{"formula": "tetragonal Sr4ZnO5", "sg": "I4/m", "xc": "MACE-MPA-0 (machine-learned potential)", "remark": "without LO-TO splitting", "highest optical phonon frequency at Γ [cm-1]": 385}
{"formula": "rhombohedral In6AlAs5Sb2", "sg": "R3m", "xc": "PET-OMAD-S (machine-learned potential)", "remark": "without LO-TO splitting", "highest optical phonon frequency at Γ [cm-1]": 314}
{"formula": "monoclinic Pd2AuIn4", "sg": "C2/m", "xc": "SevenNet-l3i5 (machine-learned potential)", "remark": "without LO-TO splitting", "highest optical phonon frequency at Γ [cm-1]": 154}
{"formula": "tetragonal Sc2CoPb", "sg": "P4/mmm", "xc": "MACE-MPA-0 (machine-learned potential)", "remark": "without LO-TO splitting", "highest optical phonon frequency at Γ [cm-1]": 223}
{"formula": "monoclinic Ba4PtAu", "sg": "C2/m", "xc": "PET-OMat-S (machine-learned potential)", "remark": "without LO-TO splitting", "highest optical phonon frequency at Γ [cm-1]": 93}
{"formula": "orthorhombic B2Al2AsSb3", "sg": "Fmm2", "xc": "PBEsol", "remark": "without LO-TO splitting", "highest optical phonon frequency at Γ [cm-1]": 546}
{"formula": "MoMnFeAl", "sg": "F-43m", "xc": "PET-OMat-S (machine-learned potential)", "remark": "without LO-TO splitting", "highest optical phonon frequency at Γ [cm-1]": 349}
{"formula": "tetragonal MnCo3Fe2Ni2", "sg": "P-4m2", "xc": "PBEsol", "remark": "not the ground state; without LO-TO splitting", "highest optical phonon frequency at Γ [cm-1]": 379}
{"formula": "orthorhombic TaNbS5", "sg": "Immm", "xc": "MACE-MPA-0 (machine-learned potential)", "remark": "without LO-TO splitting", "highest optical phonon frequency at Γ [cm-1]": 413}
{"formula": "tetragonal BaRuPF", "sg": "P4/nmm", "xc": "PET-MAD-S 1.6 (machine-learned potential)", "remark": "without LO-TO splitting", "highest optical phonon frequency at Γ [cm-1]": 359}
{"formula": "monoclinic C4H2N2O4", "sg": "P21/c", "case": "at p = 1.5 GPa", "xc": "rVV10", "remark": "without LO-TO splitting", "highest optical phonon frequency at Γ [cm-1]": 3151}
{"formula": "tetragonal Au2NiSn", "sg": "P4/mmm", "xc": "HSE06", "remark": "without LO-TO splitting", "highest optical phonon frequency at Γ [cm-1]": 156}
{"formula": "triclinic C9H5F3MoO3", "sg": "P1", "case": "at p = 4 GPa", "xc": "HSE06+D3(BJ)", "remark": "without LO-TO splitting", "highest optical phonon frequency at Γ [cm-1]": 3347, "expt.": "C9H5F3MoO3 (P1) at ambient pressure: highest zone-centre phonon 3126 cm⁻¹ (ATR infrared spectroscopy)"}
{"formula": "orthorhombic ordered Au2Cd0.5Hg0.5Br4", "sg": "Amm2", "xc": "PBEsol", "remark": "doubtful: it relaxed to a cell whose proportions differ from the given one's by over 8%; without LO-TO splitting", "highest optical phonon frequency at Γ [cm-1]": 259}
{"formula": "orthorhombic Zr3Pd2Cu", "sg": "Cmmm", "xc": "EAM (force field)", "remark": "doubtful: it relaxed to a cell whose proportions differ from the given one's by over 8%; without LO-TO splitting", "highest optical phonon frequency at Γ [cm-1]": 216}
{"formula": "NaBiSn2O6", "sg": "C2/m", "xc": "PBEsol", "remark": "without LO-TO splitting", "highest optical phonon frequency at Γ [cm-1]": 713}